* Ti2NiGe2 (titanium nickel germanide) in P6_3/mmc, #194: r2SCAN net magnetic moment 0.00 μB per atom
* PaSc3Ir3PtSb3Te in R3m, #160: r2SCAN formation energy -1.06 eV per atom
* TiV in Pm-3m: r2SCAN largest atomic moment 2.21 μB, magnetisation 0.00 T, size of the spin polarisation at Fermi level 0.00 %, lead of parallel spins over the best other order -285 meV per magnetic atom
* Cr2O(SO4)2 in C2/c, #15: r2SCAN+U largest atomic moment 2.15 μB, magnetisation 0.00 T, lead of parallel spins over the best other order -50 meV per magnetic atom
* Ga3As2P in Imm2, #44, light: lamp, lifetime: 1, gap: HSE06, bands: semilocal, shift: 0.1: a photovoltaic cell's simulation (drift-diffusion from r2SCAN and HSE06, with an input set by hand) (remark: with an input set by hand) cell efficiency under the lamp 31.6 %, open-circuit voltage under the lamp 0.85 V, short-circuit current per watt under the lamp 468 mA/W, fill factor under the lamp 79 %
* Ba3Sb2P4 in P2_1, #4: r2SCAN volume 31.0 Å³ per atom
* Ba3RhAs3 (barium rhodium arsenide) in Cmme, #67: r2SCAN volume 33.2 Å³ per atom
* RbLi(NO3)2 in P2_12_12_1, #19: r2SCAN bulk modulus 13 GPa
* Rb3Cu4F12 in Im-3m: PBEsol volume 13.3 Å³ per atom
* CaCuO2 (calcium copper oxide) in C2/m, #12: HSE06 computed least direct gap 3.07 eV, density 4.78 g/cm³
* ZrB4 in P4/mbm: r2SCAN net magnetic moment 0.00 μB per atom
* GdCo3B2 (gadolinium cobalt boride) in P6/mmm, #191: r2SCAN volume 10.8 Å³ per atom [expt.: volume = 11.29 Å³/atom (diffraction)]
* Li2BiIO5 in P4mm, #99: r2SCAN net magnetic moment 0.00 μB per atom
* Al2VO4 in R-3m: r2SCAN (remark: the magnetic order is undecided) largest atomic moment 2.07 μB, magnetisation 0.00 T, size of the spin polarisation at Fermi level 0.00 %
* Mn3NiCu2 intermetallic in P4_2/mmc, #131: r2SCAN shear modulus 68 GPa, Young's modulus 172 GPa
* Ti2Te3 in R-3c: r2SCAN+rVV10 net magnetic moment 0.40 μB per atom
* WOCl4 in I4: r2SCAN+U+rVV10 net magnetic moment 0.00 μB per atom
* LaTaTcO6 (lanthanum tantalum technetium oxide) in P1, #1: r2SCAN density 7.10 g/cm³, energy above competing phases 97 meV/atom, cohesive energy 6.72 eV/atom
* Sm2MnCo3Si4 (samarium manganese cobalt silicide) in P-4m2, #115, j: 0.68, double counting: fixed, bands: r2scan, kelvin: 600: r2SCAN+DMFT at 600 K with J = 0.68 eV and a fixed double counting, paramagnetic (remark: 4f levels left out; 4f moments left out) paramagnet's gap by DMFT 0.0 eV, paramagnet's largest lasting local moment along one axis by DMFT 1.54 μB, largest instantaneous local moment along one axis by DMFT 2.36 μB
* SrScO2 (strontium scandium oxide) in Fd-3m, #227: r2SCAN net magnetic moment 0.00 μB per atom
* FeVO3 in P-1: r2SCAN+U formation energy -2.08 eV per atom
* NbAsS5 in P1, #1: r2SCAN+rVV10 net magnetic moment 0.00 μB per atom
* BaSb2Te4 in Pnma, #62, start: r²SCAN: GW (G0W0@r2SCAN) computed band gap 0.67 eV
* Cu2C (copper carbide) in P2_1/m, #11: r2SCAN density 6.54 g/cm³, energy above competing phases 527 meV/atom, cohesive energy 4.61 eV/atom, states at Fermi level 0.33 per eV per atom